Within DFT-HSE06, Na$_2$Be(CO$_3$)$_2$ in C2 is found to have a theoretical band gap of 7.0 eV. Within DFT-HSE06, NaAlS2 in I4/mcm is found to have a theoretical band gap of 4.3 eV. Within r²SCAN+rVV10, K$_2$InTaSe$_4$ in I$\bar{4}$2m is found to have a theoretical band gap of 1.7 eV. Within DFT-HSE06, KCaBr$_2$Cl in Cmcm is found to have a theoretical band gap of 6.0 eV. RbLaMo$_2$O$_8$ in P4/nnc was studied in DFT-HSE06, where its theoretical band gap equals 5.3 eV. Within DFT-HSE06, ZnGeSiO$_5$ in C2/c is found to have a theoretical band gap of 5.0 eV. Mg2Ir5ZnB2 in P4/mbm was studied in DFT-r2SCAN, where its theoretical band gap equals 0.0 eV. ordered KGa$_{0.5}$Al$_{0.5}$Si in P$\bar{6}$m2 was studied in DFT-HSE06, where its theoretical band gap equals 0.8 eV. As measured, CdS (P63mc) has a band gap of 2.42 eV. wurtzite CdS was studied in DFT-HSE06, where its theoretical band gap equals 2.2 eV. Within DFT-HSE06, HfOS in P213 is found to have a theoretical band gap of 4.0 eV. MgCrO$_4$ in Cmcm was studied in DFT-HSE06, where its theoretical band gap equals 3.8 eV. Within DFT-HSE06, SrGeSeS in Pmc2$_1$ is found to have a theoretical band gap of 1.2 eV.